Computed values

trigonal ordered Hf₀.₈Zr₀.₂S₁.₂Se₀.₈ (space group P3m1), pressure: 0.5 GPa | HLE16 | calculated smallest direct gap 1.386 eV
monoclinic In₄SiO₈ (space group C2/m), pressure: 8 GPa | mBJ | calculated smallest direct gap 3.466 eV
orthorhombic Mg₃SSeTe (space group Imm2) | BLYP+D3(BJ) | calculated smallest direct gap 2.497 eV
Ga2Al5Sb7 (space group R3m) | DFT (PBEsol) | calculated smallest direct gap 0.586 eV
tetragonal HfRb₄Se₄ (space group I4̄2m) | GW (G₀W₀@r2SCAN) | calculated smallest direct gap 4.122 eV
In2B2N3As (space group Imm2) | SCAN0 | calculated smallest direct gap 1.501 eV
Cs3RhF6 (space group Fm-3m) | DD-RSH-CAM | calculated smallest direct gap 9.037 eV
orthorhombic ordered Mg₀.₆Zn₀.₄S₀.₄Te₀.₆ (space group Imm2) | r2SCAN+SOC | calculated smallest direct gap 1.684 eV
cubic Be₃MgPo₄ (space group P4̄3m) | revM11 | calculated smallest direct gap 5.832 eV
monoclinic PbIn₂Cl₂Br₂ (space group C2/m), +1.2% isotropic strain within the (001) plane | r2SCAN+rVV10 | calculated smallest direct gap 2.017 eV
SiC2N4 (space group Pn-3m), +1.2% biaxial strain in the (111) plane | r2SCAN meta-GGA | calculated smallest direct gap 4.829 eV
monoclinic Ba₂N₆BrF (space group Pm) | HSE12s | calculated smallest direct gap 5.326 eV
trigonal ordered Mg₀.₅Hg₀.₅Se₀.₂₅Te₀.₇₅ (space group P3m1) | r2SCAN meta-GGA (remark: doubtful: the gap is so narrow that the bands may be crossed or inverted) | calculated smallest direct gap 0.138 eV
chalcopyrite copper gallium telluride (space group I4̄2d), +1% strain along the [110] axis, no transverse cell relaxation | HSE06 hybrid DFT | calculated smallest direct gap 1.276 eV | hole mass (harmonic mean over directions) 0.216 m_e | energy relative to the unstrained cell 0.778 meV/atom | uniaxial stress, positive in tension 0.898 GPa; vs measured: CuGaTe2 (I-42d): hole mass 0.65 m_e (powder, doped, 300 K, density-of-states mass from measured Seebeck and Hall data); unstrained CuGaTe2 (chalcopyrite, I-42d): band gap 1.2 eV (300 K)
monoclinic C₁₂H₁₄N₄O₂ (space group P2₁/c), pressure: 1.5 GPa | r2SCANh | calculated smallest direct gap 4.105 eV
Pb2Cd6S7Se (space group P3m1) | r2SCAN0 | calculated smallest direct gap 2.770 eV | median energy of the optical transitions 6.962 eV
triclinic C₁₆H₂₀S₂ (space group P1̄), pressure: 1 GPa | vdW-DF3-opt2 | calculated smallest direct gap 2.310 eV
monoclinic NO₂ (nitrogen dioxide) (space group P2₁/c) | DFT-LDA | calculated smallest direct gap 2.548 eV
orthorhombic CBr₂Se₄ (space group Pna2₁), -1.5% [010] uniaxial strain | DFT-LDA | calculated smallest direct gap 1.463 eV
I2Br (space group C2), -0.5% uniaxial strain along [100] | DFT-LDA | calculated smallest direct gap 1.353 eV
monoclinic USr₂P₂O₁₀ (space group C2/m) | HISS | calculated smallest direct gap 5.588 eV
monoclinic C₁₀H₁₆N₄O₄ (space group P2₁/c), pressure: 1 GPa | r2SCAN meta-GGA | calculated smallest direct gap 3.486 eV
triclinic C₃₀H₁₂O₄ (space group P1̄) | DSH | calculated smallest direct gap 2.705 eV; vs measured: C30H12O4 (P-1): optical gap 2.2 eV (film, UV-vis absorption onset)
orthorhombic ordered Ba₀.₂₅Ca₀.₇₅S (space group Cmmm) | DFT-LDA | calculated smallest direct gap 2.002 eV